DFT results

1. tetragonal Ni₂LaP₂ (space group I4/mmm, tetragonal), at 2.5 GPa: r²SCAN cell volume per atom 15.1 Å^3/atom; vs experiment: Ni2LaP2 (I4/mmm) at ambient pressure: volume 15.47 Å³/atom (diffraction)
2. orthorhombic Cd₃Zn₂SSe₄ (space group Imm2, orthorhombic): r²SCAN calculated direct band gap 1.346 eV
3. monoclinic ScNa₂SbTe₄ (space group P2/m, monoclinic): MS0 electron band mass 0.19 mₑ
4. orthorhombic Pb₂SrBaO₆ (space group Imm2, orthorhombic): mBEEF cell volume per atom 15.5 Å^3/atom
5. trigonal In₄SrBaO₈ (space group P-31m, trigonal): r²SCAN (remark: doubtful) orientationally averaged effective hole mass (harmonic average) 3.211 mₑ
6. CdBeSe2 (space group Cm): PET-OMAD-S (machine-learned potential) heat of formation -0.64 eV/atom
7. tetragonal WHf₂ (space group I4/mmm, tetragonal): r²SCAN lowest q = 0 optical phonon frequency ν_opt (minus sign if imaginary) 101.2 1/cm
8. hexagonal PdCa₅ (space group P-62m, hexagonal): GGA-PBEsol (remark: without LO-TO splitting) highest Γ-point phonon frequency 209 1/cm
9. monoclinic CdZnHgSe₃ (space group Cc, monoclinic): BEEF-vdW heat of formation -0.47 eV/atom
10. rhombohedral Cd₃Mg₂S₄Se (space group R3m, rhombohedral): HSE06 calculated direct band gap 2.124 eV
11. tetragonal InBAl₂Sb₄ (space group I-4, tetragonal): PET-OMat-S (machine-learned potential) cell volume per atom 28.2 Å^3/atom
12. Ba2MgSe2Cl2 (space group I4/mmm): PET-OMAD-S (machine-learned potential) lowest q = 0 optical phonon frequency ν_opt (minus sign if imaginary) -30.14 1/cm
13. rhombohedral AlGaIn₂As₄ (space group R3m, rhombohedral): WC (remark: doubtful: it includes the strain energy of another functional's geometry) heat of formation -0.28 eV/atom
14. cubic Cu₂LiSi (space group Fm-3m, cubic), at 10 GPa: PET-OMAD-S (machine-learned potential) (remark: without LO-TO splitting) highest Γ-point phonon frequency 489 1/cm
15. orthorhombic PbSi₅C₆ (space group Pmm2, orthorhombic): GFN1-xTB (tight binding) transverse elastic wave velocity in the polycrystal 4.999 km/s, θD^el 719.6 K
16. Ag2PbGeCl6 (space group R3): B3PW91 calculated direct band gap 4.648 eV
17. orthorhombic Ga₄PAs₂Sb (space group Pmm2, orthorhombic): GGA-PBEsol B0 67 GPa
18. rhombohedral PbAl₂Br₆ (space group R3, rhombohedral), with the lattice vectors of Ga₂PbBr₆: HSE06+D3 (remark: without LO-TO splitting) highest Γ-point phonon frequency 483 1/cm
19. orthorhombic Al₂In₂As₃N (space group Amm2, orthorhombic): PET-OMAD-S (machine-learned potential) cell volume per atom 21.7 Å^3/atom
20. rhombohedral BaTiO3 (space group R3m), +3% biaxial strain in the (10-10) plane: r²SCAN lowest q = 0 optical phonon frequency ν_opt (minus sign if imaginary) 148.8 1/cm
21. tetragonal Y₂O₂Te (yttrium oxytelluride) (space group I4/mmm, tetragonal), (110) in-plane biaxial strain of -0.8%: HSE06 calculated direct band gap 3.097 eV
22. LaSeF (space group P63mc): SevenNet-0 (machine-learned potential) (remark: without LO-TO splitting) highest Γ-point phonon frequency 231 1/cm
23. orthorhombic VW₃ (space group Cmmm, orthorhombic): r²SCAN lowest q = 0 optical phonon frequency ν_opt (minus sign if imaginary) 99.11 1/cm
24. orthorhombic Ni₂W (space group Immm, orthorhombic): r²SCAN cell volume per atom 12.1 Å^3/atom
25. tetragonal PtSrGe₃ (space group I4mm, tetragonal), at 5 GPa: GGA-PBEsol cell volume per atom 19.3 Å^3/atom
26. rhombohedral Re₄S₄Te₃Se (space group R3m, rhombohedral), (0001) in-plane biaxial strain of -0.5%: r²SCAN strain energy Es 0.608 meV/atom, half-trace of the in-plane stress tensor (compression negative) -0.933 GPa
27. cubic BiBa₂O₆ (space group Fm-3m, cubic): r²SCAN calculated density 6.539 g cm⁻³, average nearest-neighbor distance 2.264 angstrom, a-axis length 8.381 angstrom, average Bi-site bond length (6 nearest neighbors) 2.064 angstrom
28. CaBiN (space group Pmmn): GGA-PBEsol cell volume per atom 21.1 Å^3/atom
29. rhombohedral Sc₂SnTe₄ (space group R-3m, rhombohedral): LDA (remark: doubtful: it includes the strain energy of another functional's geometry) heat of formation -0.88 eV/atom
30. rhombohedral TaLiS₃ (space group R3c, rhombohedral): r2SCAN+D3(BJ)-ATM heat of formation -1.22 eV/atom
31. orthorhombic ZnSnSe₂ (space group Pmmn, orthorhombic): optPBE-vdW (remark: doubtful) imaginary part of the refractive index at 589 nm 2.342
32. MgZnSSe (space group Pmm2), at 2 GPa: HSE06 calculated band-gap energy 3.30 eV